DFT results

Within HSE06, tetragonal CdTl2Cl4 in P4/mmm, No. 123 is found to have a calculated Eg (direct) of 3.41 eV.
Within PBEsol+DMFT at 600 K, paramagnetic, orthorhombic Mn3YLa2P3O3 in Cmme, No. 67 is found to have a largest instantaneous local magnetic moment along one axis from DMFT of 4.46 μ_B, a largest long-time local moment (z component, paramagnetic DMFT) of 4.4 μ_B and a paramagnetic DFT+DMFT gap of 0.8 eV.
Within r2SCAN, hexagonal BeOs3Ta2 in P63/mmc, No. 194 is found to have a formation energy per atom of -0.21 eV atom⁻¹.
Within HSE06, Pb2MgTeO6 in Fm-3m is found to have a calculated electronic band gap of 4.14 eV.
Within r2SCANh, Cs2PtAu2(CN)4 in C2/m is found to have a volume per atom of 26.2 Å3/atom.
Within r2SCAN, hexagonal In9Os2K in P6/mmm, No. 191 is found to have a volume per atom of 24.7 Å3/atom.
monoclinic Cs2P4O11 in C2, No. 5 was studied in r2SCAN, where its volume per atom equals 17.7 Å3/atom.
Within r2SCAN, triclinic Ir4TaHfB4 in P1, No. 1 is found to have a ρ_calc of 16.58 g cm⁻³, a cohesive energy of 7.40 eV atom⁻¹ and a N(EF) of 0.33 per eV per atom.
K2RhS2 in Immm (double counting: following, kelvin: 600) was studied in PBEsol+DMFT at 600 K, paramagnetic, where its paramagnetic DFT+DMFT gap equals 0.0 eV, its ratio of the DMFT effective mass to the band mass equals 1.7, its Sommerfeld constant per formula unit calculated within DMFT equals 10.8 mJ/(mol K²), its largest long-time local moment (z component, paramagnetic DMFT) equals 0.4 μ_B and its largest instantaneous local magnetic moment along one axis from DMFT equals 1.22 μ_B.
In the lab, MoO3 (Pnma) shows a volume of 12.69 Å³/atom (diffraction) and a formation enthalpy of -180 kcal/mol. molybdite (molybdenum trioxide) (compare: structure) was studied in RPBE, where its V0 (RPBE) equals 16.80 Å3/atom and its RPBE formation energy equals -1.809 eV atom⁻¹.
Within r2SCAN+U, orthorhombic CoNiBi4O8 in Pba2, No. 32 is found to have a calculated electronic band gap of 1.92 eV.
orthorhombic CrAlBeO4 in Pnma, No. 62 was studied in r2SCAN+U, where its volume per atom equals 8.6 Å3/atom.
Within r2SCANh, Ba2YNbO6 in Fm-3m is found to have a total magnetic moment per atom of 0.00 μ_B/atom.
Within r2SCAN, orthorhombic Mg2UNa6P in Pmmn, No. 59 (remark: the magnetic order is undecided) is found to have a maximum local magnetic moment of 2.30 μ_B, a spontaneous magnetization of 0.11 T, a modulus of the electron spin polarization P(EF) of 14 % and an energy of the lowest non-ferromagnetic order relative to the ferromagnetic state of 2 meV per magnetic atom.
rock-salt nickel oxide (start: HSE06) was studied in DFT (HSE06), where its HSE06 band gap before the G0W0 quasiparticle correction equals 4.45 eV.
monoclinic V2FeSe4 in P2/m, No. 10 was studied in r2SCAN, where its formation energy per atom equals -0.77 eV atom⁻¹.
tetragonal Co2PaSi2 in I4/mmm, No. 139 was studied in PBE, where its total magnetic moment per atom equals 0.24 μ_B/atom.
Within HSE06, cubic OsRuTiSi in F-43m, No. 216 is found to have a calculated Eg (direct) of 1.58 eV.
tetragonal PbAlSrH in P4/nmm, No. 129 was studied in r2SCANh, where its formation energy per atom equals -0.44 eV atom⁻¹.
hexagonal MoY3Sm3Te2 in P-62m, No. 189 was studied in r2SCAN, where its volume per atom equals 28.6 Å3/atom.
Within r2SCAN+D4, hexagonal copper(I) bromide in P63/mmc, No. 194 is found to have a total magnetic moment per atom of 0.00 μ_B/atom.
Measurements on Ba2B5O9Cl (Pnn2) find an optical gap of 6.56 eV (powder, 300 K, UV-vis-NIR diffuse reflectance). Ba2B5O9Cl in Cc was studied in G0W0 with spin-orbit coupling, where its calculated electronic band gap equals 7.84 eV.
Within r2SCAN, L12 hafnium trialuminide is found to have a B0 of 114 GPa.
Within r2SCAN, trigonal CuNaSiF6 in P-31c, No. 163 is found to have a volume per atom of 12.1 Å3/atom.
rhombohedral nickel(III) hydroxide in R3, No. 146 (start: HSE06) was studied in spin-polarised G0W0 from HSE06, where its HSE06+G0W0 offset of the lowest empty d level above the conduction band minimum equals 0.00 eV.
cubic Au2KCs in Fm-3m, No. 225 was studied in r2SCAN, where its volume per atom equals 35.1 Å3/atom.
trigonal CrPdKF6 in P-31c, No. 163 was studied in r2SCAN+U, where its volume per atom equals 16.2 Å3/atom.
scheelite-type lithium lutetium fluoride was studied in PBE, where its formation energy per atom equals -3.69 eV atom⁻¹.
orthorhombic Fe2Ta3Si3 in Cmcm, No. 63 (no spin) was studied in r2SCAN, where its ρ_calc equals 11.22 g cm⁻³, its cohesive energy equals 6.39 eV atom⁻¹ and its N(EF) equals 0.613 per eV per atom.
Within r2SCAN+rVV10, rhombohedral Ni2NaTeO6 in R3, No. 146 is found to have a calculated Eg (direct) of 0.74 eV.
tetragonal Ga8CoGd2 in P4/mmm, No. 123 was studied in r2SCAN, where its volume per atom equals 17.9 Å3/atom.
rhombohedral Fe3NaO2N2 in R-3m, No. 166 was studied in r2SCAN, where its formation energy per atom equals -0.83 eV atom⁻¹.